Calculated properties

compound & symmetry & case & functional & remark & result & experiment \\
\hline
Mn1 Ni7 O16 & P$\bar{3}$m1, No. 164 & - & r2SCAN+U+rVV10 & - & computed bandgap 1.49 eV & - \\
Ir2 O6 Sc1 & P2$_{1}$/m, No. 11 & - & r2SCAN & - & bulk modulus K 202 GPa & - \\
Al2 Cu1 Pr1 & R$\bar{3}$m, No. 166 & - & r2SCAN & 4f moments left out & total magnetic moment per atom 0.00 μB per atom & - \\
V2ReC & P63/mmc & - & r2SCAN & - & average volume per atom 11.6 Å³/atom & - \\
(221)-oriented L12 Fe$_{3}$Ga surface & - & - & r2SCAN & - & work function 4.35 eV & - \\
Fe3 Ir8 & C2/m, No. 12 & - & r2SCAN & - & average volume per atom 13.7 Å³/atom & - \\
Ba3Al2Si2 & Immm & - & r2SCAN+rVV10 & - & average volume per atom 31.2 Å³/atom & volume 29.86 Å³/atom (diffraction) \\
Al1 H2 Y2 & Cmcm, No. 63 & - & r2SCAN & - & shear elastic modulus 36 GPa; Young's modulus (Y) 90 GPa & - \\
Ca3PdN & Pm-3m & - & r2SCAN+rVV10 & - & ΔH$_{f}$ -0.76 eV per atom & - \\
ZrNb2C3 & Immm & - & r2SCAN & - & bulk modulus K 284 GPa & - \\
Hf1 O8 Zr3 & P1, No. 1 & - & r2SCAN & - & average volume per atom 11.7 Å³/atom & - \\
Mg1 Se1 Te2 Zn2 & Cmc2$_{1}$, No. 36 & - & HSE06 & - & computed E$_{g}$ (direct) 2.70 eV; computed band-gap energy (incl. SOC) 2.46 eV & - \\
As1 Hg1 Li1 O4 & I$\bar{4}$, No. 82 & neutral missing O atom (V$_\text{O}$), oxygen chemical potential at its upper limit & r2SCAN & - & defect formation energy 1.89 eV & - \\
Ho3 O6 Rh1 & R$\bar{3}$, No. 148 & - & r2SCAN & - & average volume per atom 13.4 Å³/atom & - \\
O7 Si2 Sr1 Ti1 & Cmcm, No. 63 & - & r2SCAN+rVV10 & - & total magnetic moment per atom 0.00 μB per atom & - \\
Zn5Te4Se & I-4 & - & r2SCAN+rVV10 & - & ΔH$_{f}$ -0.58 eV per atom & - \\
Cr1 O28 P8 Zr3 & P1, No. 1 & - & HSE06 & - & computed bandgap 2.15 eV & - \\
N6 Sc1 Y5 & C2/m, No. 12 & - & HSE06 & - & average volume per atom 14.0 Å³/atom & - \\
potassium dimolybdate & P$\bar{1}$, No. 2 & - & HSE06 & - & computed E$_{g}$ (direct) 5.06 eV; theoretical density 3.49 g/cc; energy above the lowest-energy combination of other phases -8 meV atom⁻¹ & - \\
(10$\bar{1}$0)-oriented Sc5 Si3 surface & P6$_{3}$/mcm, No. 193 & - & r2SCAN+rVV10 & - & specific surface energy 1.80 J m⁻² & - \\
Ca2 O8 Sr1 V2 & R$\bar{3}$, No. 148 & - & r2SCAN+U & - & ΔH$_{f}$ -3.05 eV per atom & - \\
Hf23 Ir1 N12 & Pmm2, No. 25 & without spin polarization & r2SCAN & - & average volume per atom 15.2 Å³/atom & - \\
As3 Mg2 P1 Si2 & C2, No. 5 & Si-site Al (Al$_\text{Si}$) & the study of a defect (r2SCAN, against HSE06's band edges) & - & E$_{form}$ (mid-gap Fermi level, growth conditions favoring the defect) 0.49 eV; mid-gap defect formation energy minimised over sites and allowed chemical potentials 0.49 eV & - \\
Mg5 Sr1 & Pmma, No. 51 & - & r2SCAN & - & ΔH$_{f}$ 0.02 eV per atom & - \\